Simulation summary

| crystal | space group | system | theory | remark | result | measured |
|---|---|---|---|---|---|---|
| trigonal SiC | P3m1, #156 | (10$\bar{1}$0) biaxial strain, ε = -2.4% | PBEsol | without LO-TO splitting | maximum zone-center phonon frequency (no LO-TO splitting) 974 1/cm | unstrained SiC (3C (zinc blende), F-43m): highest zone-centre phonon = 797.5 cm⁻¹ (292 K, FTIR reflectance) |
| MoO$_{3}$ | - | sheet, in-plane strain: +1%, biaxial | r²SCAN | - | VBM depth below vacuum 8.95 eV | - |
| hexagonal SiGe | P6$_{3}$/mmc, #194 | - | GFN1-xTB (tight binding) | - | mean density of states in a window of roughly ±0.2 eV centred on E$_{F}$ 0.488 states/eV per atom; Fermi-surface average of v$_{F}$ 6.332 10⁵ m/s; structural energy difference relative to the Pm form 368.2 meV atom⁻¹ | - |
| rhombohedral In$_{4}$PAsSb$_{2}$ | R3m, #160 | under biaxial strain of +2% in the (0001) plane, other dimensions fixed | r2SCAN+rVV10 | doubtful | mean density of states in a window of roughly ±0.2 eV centred on E$_{F}$ 0.027 states/eV per atom | - |
| Sr2HfSnO6 | C2/m | - | HSE06@PBE | - | calculated minimum vertical band gap 5.689 eV | - |
| orthorhombic WMoSiN | Pmm2, #25 | - | PBE | - | compression modulus 252 GPa | - |
| Si5C4Ge | R3m | - | PET-MAD-S 1.6 (machine-learned potential) | without LO-TO splitting | maximum zone-center phonon frequency (no LO-TO splitting) 884 1/cm | - |
| monoclinic SnGe$_{3}$O$_{8}$ | P2, #3 | -1% uniaxial strain parallel to [001] | PBEsol | - | calculated minimum vertical band gap 1.707 eV | - |